Simulation summary

Within MS2, LaRu4P12 [Im-3] is found to have a formation enthalpy of -0.7 eV per atom.
thulium nickel borocarbide [I4/mmm] was studied in r2SCAN0, where its formation enthalpy equals -0.5 eV per atom.
spinel ZnGa2O4 [Fd-3m] (on the r2SCAN structure) was studied in r2SCANh, where its theoretical VBM–CBM gap equals 4.2 eV.
Measurements on CoF2 (P42/mnm) find a volume of 11.68 Å³/atom (diffraction). Within B3LYP, cobalt fluoride [P4_2/mnm] is found to have a V/N of 12 Å³ per atom.
Na3Li(SO4)2·6H2O [R3c] was studied in r2SCAN, where its compression modulus equals 34 GPa.
As measured, Yb2Ti2O7 (Fd-3m) has a = 10.007 Å (cubic pyrochlore, 100 K, neutron powder diffraction). Yb2Ti2O7 [Fd-3m] was studied in r2SCAN+rVV10, where its unit cell dimension a equals 9.989 Å.
Within r2SCAN+D4, KAsSe2 [Cc] is found to have a formation enthalpy of -0.7 eV per atom.
Within PBE0, RbOs2O6 [Fd-3m] is found to have an Os spin moment of 1.00 Bohr magnetons.
Within vdW-DF2, honeycomb sodium iridate (remark: without LO-TO splitting) is found to have a highest Γ-point phonon frequency of 496 cm-1.
When Ba5Nb4O15 (P-3m1) is measured, the smallest direct gap is 3.9 eV (powder, diffuse reflectance). Ba5Nb4O15 [P-3m1] was studied in HSE06, where its theoretical minimum direct band gap equals 4.26 eV.
When Nb3Ge (Pm-3n) is measured, the volume is 17.25 Å³/atom (diffraction). A15 niobium-germanium [Pm-3n] was studied in r2SCAN+rVV10, where its V/N equals 17 Å³ per atom.
Experiment gives InVO4 (Cmcm) a = 5.758, b = 8.53, c = 6.587 Å (powder X-ray diffraction, on the paper's own axes). InVO4 [Cmcm] was studied in PBE, where its unit cell dimension a equals 5.790 Å, its cell length b equals 8.702 Å and its cell parameter along the c axis equals 6.741 Å.
Experiment gives Ca2ZnSi2O7 (P-421m) a static permittivity of 11 (polycrystal, microwave measurement). Ca2ZnSi2O7 [P-421m] was studied in revPBE, where its total (electronic + ionic) dielectric constant equals 14.
Within RPBE, alpha-K2Hg3Sn2S8 is found to have a formation enthalpy of -0.5 eV per atom.
Li3NiCoMnO6 [C2] was studied in B3LYP, where its Ni spin moment equals 1.65 Bohr magnetons and its Mn spin moment equals 2.61 Bohr magnetons.
Experiment gives AlTi4N3 (P63/mmc) a = 2.99, c = 23.37 Å. 413 MAX phase AlTi4N3 was studied in HSE06, where its unit cell dimension a equals 2.964 Å and its cell parameter along the c axis equals 23.280 Å.
chromium(II) orthosilicate [Fddd] was studied in AM05 (remark: it relaxed far from the starting structure; in its own antiferromagnetic order), where its net magnetization equals 0.0 μB per atom.
Experimentally, SnS2 (P-3m1) has a = 3.646, c = 5.88 Å (CdI2 type). 2H-SnS2 [P-3m1] was studied in LAK, where its unit cell dimension a equals 3.719 Å and its cell parameter along the c axis equals 6.129 Å.
perovskite sodium manganese trifluoride was studied in OFR2, where its Mn spin moment equals 4.12 Bohr magnetons.
In experiments on Mo3Ga (Pm-3n), a = 4.945 Å (A15). A15 Mo3Ga was studied in HSE06, where its unit cell dimension a equals 4.908 Å.
In the lab, Mo3Si (Pm-3n) shows a C44 of 130 GPa (single crystal, nanoindentation). Within rev-vdW-DF2, Cr3Si-type trimolybdenum silicide is found to have an elastic stiffness coefficient c33 of 480 GPa, an elastic stiffness coefficient c44 of 111 GPa and an elastic stiffness coefficient c66 of 111 GPa.
Experiment gives Mg2Sn (Fm-3m) a formation enthalpy of -19.25 kcal/mol (298 K). Within PBEsol, antifluorite magnesium stannide is found to have a formation enthalpy of -0.2 eV per atom.
Within r2SCAN, C15 HfV2 [Fd-3m] is found to have a formation enthalpy of 0.0 eV per atom.
Experiment gives PbTe (Fm-3m) a volume of 33.60 Å³/atom (diffraction). Within optB88-vdW, altaite (lead(II) telluride) is found to have a V/N of 35 Å³ per atom.